Calculated properties

GeTiO3 (R-3) was studied in DFT (PBE), where its computed min. direct gap equals 1.489 eV.

CuAu-ordered Al0.5In0.5As was studied in HSE06@PBE, where its computed min. direct gap equals 1.396 eV.

Within DFT (PBEsol), ScAlIn2O6 (R3) (-3% uniaxial strain along [0001]) is found to have a computed min. direct gap of 2.569 eV.

Within PBE+D4, quartz (silicon dioxide) (P3_221, trigonal) (ε_biax = +2% in the (0001) plane) is found to have a computed min. direct gap of 6.512 eV. Measurements on unstrained SiO2 (P42/mnm) find an optical gap of 8.75 eV (single crystal, 290 K, optical absorption threshold).

ZrSiC2 (P6_3mc, hexagonal) was studied in PBE0@PBE, where its computed min. direct gap equals 2.221 eV.

Within HSE06@PBE, InAl3As4 (P-4m2) is found to have a computed min. direct gap of 1.736 eV.

Within DFT (PBEsol), Bi4PO4I (C2/m, monoclinic) (ε_biax = -0.75% in the (001) plane) is found to have a computed min. direct gap of 0.196 eV.

An atomically thin sheet of ordered TlCl0.5I0.5 (isotropic in-plane strain of +3%) was studied in HSE06@PBE, where its computed min. direct gap equals 3.092 eV.

Within HSE06@PBE, Pb3SnO4 (Pm, monoclinic) (ε_biax = -2% in the (001) plane) is found to have a computed min. direct gap of 2.498 eV.

SbNbS4 (I-4, tetragonal) was studied in DFT (PBEsol), where its computed min. direct gap equals 0.634 eV.

wurtzite indium(III) arsenide (P6_3mc, hexagonal) was studied in hybrid DFT (HSE06), where its computed min. direct gap equals 0.208 eV. Measurements on InAs (wurtzite, P63mc) find a band gap of 0.48 eV (nanostructure, 10 K, polarized photocurrent spectroscopy).

Within PBE+D3(BJ), MgZnO2 (Pmn21) (+0.5% biaxial strain in the (001) plane) is found to have a computed min. direct gap of 1.839 eV. Experiment gives MgZnO2 (alloy, P63mc) a band gap of 4.5 eV (film).

InS (P63/mmc) (started as P63/mmc) was studied in GW (G₀W₀@PBE), where its computed min. direct gap equals 1.518 eV. Experimentally, InS (orthorhombic, Pnnm) has a smallest direct gap of 2.58 eV (single crystal, 10 K, optical absorption).

Within TPSS, FeSi-type ruthenium monosilicide (ε_biax = +2% in the (001) plane) (remark: doubtful: the gap is so narrow that the bands may be crossed or inverted) is found to have a computed min. direct gap of 0.308 eV. As measured, unstrained RuSi (P213) has a band gap of 0.31 eV (activated resistivity).

cubic SrTiO3 (Pm-3m) (-3% uniaxial strain along [111]) was studied in DFT (r2SCAN), where its computed min. direct gap equals 2.389 eV. Experiment gives unstrained SrTiO3 (perovskite, Pm-3m) a smallest direct gap of 3.75 eV (ellipsometry).

Within DFT (LDA), an atomically thin sheet of ordered W0.5Mo0.5Te2 (isotropic in-plane strain of -1.6%) is found to have a computed min. direct gap of 1.216 eV.